First-principles data

DFT (LDA) predicts that SbNbTe4 (P-6m2) (+1.2% uniaxial strain along [1-100]) has a D(E) averaged from about 0.2 eV below to about 0.2 eV above E_F of 0.875 states/eV per atom, a strain energy E_s of 0.333 meV atom⁻¹ and an axial stress under uniaxial loading (tensile positive) of 0.450 GPa.
DFT-PBEsol predicts that HfNb5N6 (P-6m2) (+2.4% uniaxial strain along [11-20]) has an atomic volume of 10.7 Å^3/atom.
HSE03 predicts that HfTiS4 (P-3m1) (+1.2% uniaxial strain along [0001]) has a calculated E_g^dir of 1.067 eV.
DFT-PBEsol gives B2 RhAl (at p = 6 GPa) an atomic volume of 12.9 Å^3/atom.
DFT (LDA) predicts that AlBN2 (Cm, monoclinic) ((100) biaxial strain, ε = +1.6%) has an atomic volume of 8.9 Å^3/atom.
DFT-r2SCAN gives Ru3Ir (P-3m1, trigonal) ((11-20) biaxial strain, ε = +2%) a D(E) averaged from about 0.2 eV below to about 0.2 eV above E_F of 0.858 states/eV per atom, a strain energy E_s of 23.73 meV atom⁻¹ and an avg. in-plane stress (+ = tension) of 13.57 GPa.
PET-OMat-S (machine-learned potential) predicts that PtPb3P2 (P1) has a lowest ω_opt(Γ) (< 0 if imaginary) of 28.04 cm-1.
MACE-MPA-0 (machine-learned potential) gives PbZrO2Se (P4/mmm, tetragonal) (at p = 10 GPa) (remark: without LO-TO splitting) a highest Γ-point phonon frequency of 471 cm-1.
rigid-ion Morse (force field) predicts that cubic BaTiO3 (uniaxial strain ε = +2% along [111]) has a strain energy E_s of 4.817 meV atom⁻¹ and an axial stress under uniaxial loading (tensile positive) of 5.989 GPa.
SevenNet-l3i5+D3(BJ) (machine-learned potential) predicts that TiSiC2 (P6_3mc, hexagonal) has an atomic volume of 11.7 Å^3/atom.
DFT-PBE gives GaAlAsSb (R3m, rhombohedral) ((10-10) biaxial strain, ε = -1%) an atomic volume of 26.5 Å^3/atom.
SCAN gives CuLi2Sb (Fm-3m, cubic) an E_f of -0.29 eV atom⁻¹.
PET-OMAD-S (machine-learned potential) gives Ruddlesden-Popper Ba2PbO4 (I4/mmm, tetragonal) (remark: without LO-TO splitting) a highest Γ-point phonon frequency of 548 cm-1.
DFT-PBEsol predicts that RuFeAl2 (P4/mmm, tetragonal) has a D(E) averaged from about 0.2 eV below to about 0.2 eV above E_F of 0.947 states/eV per atom, a Fermi-surface average of v_F of 3.514 10⁵ m/s, a DOS spin polarization near E_F of -47.87 % and a max. atomic spin moment m_s of 0.870 μ_B.
DFT (LDA) gives Sc2InAlN4 (P2/m) (-1.5% biaxial strain in the (001) plane, other dimensions held) an average nearest-neighbour interatomic distance of 2.139 Å, a min. Al–1NN distance of 2.091 Å and a first-shell Al bond distance (max.) of 2.132 Å.
DFT-PBE gives fluorite TiO2 a reciprocal of the direction-averaged inverse hole effective mass of 0.575 m_0. Experiment gives TiO2 (anatase, I41/amd) a hole mass of 0.8 m_e (298 K).
DFT (LDA) gives WMoSe4 (P-6m2) a calculated E_g^dir of 1.397 eV. In experiments on WMoSe4 (alloy, P63/mmc), the smallest direct gap is 1.56 eV (optical absorption at room temperature).
DFT-PBE gives Ga5AlP6 (Cm, monoclinic) an atomic volume of 20.9 Å^3/atom.
DFT-PBEsol gives scheelite-type NaReO4 (+3.6% biaxial strain parallel to (001), zero out-of-plane strain) a strain energy E_s of 4.683 meV atom⁻¹ and an avg. in-plane stress (+ = tension) of 1.660 GPa.
DFT-PBEsol predicts that 3R-MoS2 (+1% biaxial strain parallel to (0001), zero out-of-plane strain) has a reciprocal of the direction-averaged inverse hole effective mass of 0.624 m_0. In the lab, unstrained MoS2 (2H, P63/mmc) shows a hole mass of 0.8 m_e (in the basal plane, 20 K, ARPES).
DFT-r2SCAN gives Ni2InBi (Pmn21) (+2.4% uniaxial strain along [010]) a D(E) averaged from about 0.2 eV below to about 0.2 eV above E_F of 0.568 states/eV per atom.
DFT-PBE predicts that Ti4VCN4 (R3m) has a cell parameter a of 3.000 Å, a unit cell dimension c of 36.67 Å, a crystal density of 5.411 g cm⁻³, an average nearest-neighbour interatomic distance of 2.111 Å, a min. N–1NN distance of 2.089 Å and a first-shell N bond distance (max.) of 2.148 Å.
DFT-PBE predicts that Hg4GeS6 (Cc, monoclinic) ((001) biaxial strain, ε = -1.5%) has a first-shell Ge bond distance (max.) of 2.246 Å and a perpendicular strain ε_⊥ along the (001) normal of 1.166 %.
SCAN gives Ni2Ag3Cu2Ga (Pmmm, orthorhombic) ((001) biaxial strain, ε = -3%) a calculated E_g of 0.00 eV.